Computed values

[DFT (r2SCAN)] BaPtSeO6 (P312): cell volume per atom = 14.5 Å3/atom
[DFT (r2SCAN)] BaTe (P63/mmc): cell volume per atom = 43.8 Å3/atom; vs experimental value: BaTe (Fm-3m): volume 42.62 Å³/atom (diffraction)
[DFT (PBEsol)] rock salt burnt lime (Fm-3m), +0.8% uniaxial deformation along [110]: cell volume per atom = 13.7 Å3/atom; vs experimental value: unstrained CaO (Fm-3m): volume 13.94 Å³/atom (298 K, diffraction)
[DFT (r2SCAN)] PtRh2Zr2Y (I4/mmm): cell volume per atom = 19.0 Å3/atom
[MACE-MPA-0 (machine-learned potential)] HfLu2MgO6 (R3): cell volume per atom = 12.6 Å3/atom
[DFT (PBEsol)] L12 titanium trialuminide (Pm-3m): cell volume per atom = 15.4 Å3/atom
[SCAN+rVV10] Sn2CdI6 (C2/m): cell volume per atom = 39.6 Å3/atom
[MS1] RbC (Immm): cell volume per atom = 31.2 Å3/atom